First-principles data

1. B1 LaTe, (110) face, 6.8 Å thick film: GGA-PBEsol (remark: doubtful) near-Fermi-level density of states (DOS, window half-width ≈ 0.2 eV) 0.633 states/eV per atom
2. TiSiC2 [P3m1], B substituting for C (next to 3 Si and 1 Ti), 6.25% B: GGA-PBEsol total spin magnetic moment of the cell 1 Bohr magnetons, largest local magnetic moment (spin contribution) 0.309 Bohr magnetons
3. PtPdGeSi [P21/m]: PET-MAD-S 1.6 (machine-learned potential) compression modulus 140 GPa
4. BaLaBi [Imm2], (010) face, 7.8 Å thick film: GGA-PBE near-Fermi-level density of states (DOS, window half-width ≈ 0.2 eV) 1.264 states/eV per atom
5. Hf3ZrO8 [Pmm2], Si_Hf (site 2 of 2), 1 of 6 replaced: MACE-MPA-0 (machine-learned potential) substitution energy E_sub 2.98 eV
6. body-centered cubic Au: r²SCAN atomic volume 17.6 Å³/atom [experiment: Au (Fm-3m): volume 16.88 Å³/atom (293 K, diffraction)]
7. SnO [Pmn21], sheet, 3 layers thick: HSE06@PBE conduction band minimum below the vacuum level 3.13 eV [experiment: SnO (P4/nmm): electron affinity 3.8 eV (printed film about 4 nm thick, UPS)]
8. K2Ba3Sr3 [R3m], (11-20) surface, 10.6 Å film: GGA-PBE γ_surf 0.25 J/m2
9. Bi2Sb4Te6Se3, sheet: GGA-PBE ionization potential (IP) 5.17 eV
10. YCo4Ni [Cmmm]: revPBE total magnetic moment per atom 0.99 μB per atom
11. BiSb3Se3Te3 [Cm], (010) face, 8.3 Å thick film: HSEsol calculated VBM–CBM gap 1.42 eV
12. BiAsO4 [I41/a], (001) face, 8.7 Å thick film: PBE+D3 ionization potential (IP) 6.86 eV
13. Sb2Te3, sheet, in-plane strain εxx = εyy = -2%: GGA-PBE ionization potential (IP) 4.81 eV
14. CuCrSe2 [R3m], (11-20) face, 7.3 Å thick film: r²SCAN calculated VBM–CBM gap 0.00 eV
15. Si2CGe [R3m], (11-20) surface, 8.4 Å film: GGA-PBEsol geometric slab thickness excluding atomic radii 8.273 Å, separation of the closest pair of atoms 1.823 Å
16. InSb, (110) face, 6.9 Å thick film: GGA-PBEsol conduction band minimum below the vacuum level 4.48 eV [experiment: electron affinity 4.59 eV (single crystal, (110) face, photoelectric threshold minus gap)]
17. Pb2SnSSe2 [P3m1], (11-20) face, 4.3 Å thick film: GGA-PBE conduction band minimum below the vacuum level 3.27 eV
18. Cd2AsCl [R3m], (11-20) surface, 4.4 Å film: GGA-PBEsol γ_surf 0.15 J/m2
19. Pt4Bi7Sb [R3]: GGA-PBE atomic volume 26.2 Å³/atom
20. HfSeS [P3m1], sheet, 1 layer: HSE06@PBE calculated VBM–CBM gap 1.56 eV
21. FeCo2Pt3 [P4/mmm]: EAM (force field) atomic volume 12.9 Å³/atom
22. 9R-ZnS [R3m], (11-20) surface, 3.7 Å film: LDA mean nearest-neighbor separation 2.216 Å, geometric slab thickness excluding atomic radii 2.226 Å, separation of the closest pair of atoms 2.215 Å
23. D019 NbCo3, (0001) face, 8.3 Å thick film: WC (remark: doubtful: it includes the strain energy of another functional's geometry) γ_surf 2.97 J/m2
24. Sr2TiNbO6 [P4/mmm], v_O^{×} (next to 2 Nb), 30-atom host supercell: GGA-PBE near-Fermi-level density of states (DOS, window half-width ≈ 0.4 eV) 0.265 states/eV per atom
25. MgO, (001) face, 6.2 Å thick film: SevenNet-0+D3(BJ) (machine-learned potential) γ_surf 1.33 J/m2 [experiment: surface energy 1.15 J/m² ((001) face, extrapolated to 0 K)]
26. Al5PAs3Sb [Imm2], (010) face, 4.1 Å thick film: HSEsol calculated VBM–CBM gap 2.08 eV
27. Hf2ZrTi3NiAl2 [Pm]: SevenNet-0 (machine-learned potential) E_f -0.31 eV atom⁻¹
28. TaNbC2 [P-6m2]: r²SCAN near-Fermi-level density of states (DOS, window half-width ≈ 0.2 eV) 0.393 states/eV per atom, ⟨vF⟩ 6.711 10⁵ m/s
29. CdI2-type FeBr2 [P-3m1]: vdW-DF near-Fermi-level density of states (DOS, window half-width ≈ 0.4 eV) 0.822 states/eV per atom, spin polarization ratio near the Fermi energy -99.45 %, largest local magnetic moment (spin contribution) 3.480 Bohr magnetons [experiment: ordered moment 4.2 μB (for Fe, 4.2 K)]
30. InGaSeTe [P3m1], sheet, 1 monolayer: PBE+D3(BJ) cleavage energy 0.43 J/m2
31. wurtzite AlAs [P63mc], v_Al^{×}, 72-atom host supercell: PBE+D3 (remark: doubtful) total spin magnetic moment of the cell 0.270 Bohr magnetons, largest local magnetic moment (spin contribution) 0.102 Bohr magnetons
32. Mg2ZnSTe2 [P3m1], (11-20) surface, 4.3 Å film: GGA-PBE conduction band minimum below the vacuum level 3.26 eV